Calculated properties

## TiBiAl₂O₆ (space group P4/mmm, no. 123)
PBE results
magnetic moment: 0.1 μB per atom

## Ta₅CrC₆ (space group Cmmm, no. 65)
MACE-MPA-0 (machine-learned potential) results
E_form: -0.5 eV per atom

## HfZrO4 (space group P-4m2), +3% uniaxial strain along [110]
WC results
calculated band gap: 3.9 eV

## GeSSe, freestanding sheet, strained +4% along both in-plane axes
PBE results
remark: doubtful
electron affinity: 6.1 eV

## In₂AlP₂Sb (space group Imm2, no. 44)
PBE0@PBE results
calculated band gap: 1.6 eV

## rock-salt VC (space group Fm-3m, no. 225)
GFN1-xTB (tight binding) results
volume per atom: 9 A^3/atom
experiment: volume = 9.14 Å³/atom (diffraction)

## ordered Sn₀.₅Ge₀.₅ (space group P6₃/mmc, no. 194)
LDA results
remark: doubtful
⟨vF⟩: 10.19 10⁵ m/s
ΔE (vs. I-4m2 phase): 41.53 meV per atom

## ordered MoS₀.₅Se₁.₅, freestanding sheet, strained +0.75% along both in-plane axes
GFN1-xTB (tight binding) results
remark: without LO-TO splitting
highest phonon wavenumber at q = 0 (without LO–TO splitting): 352 cm^-1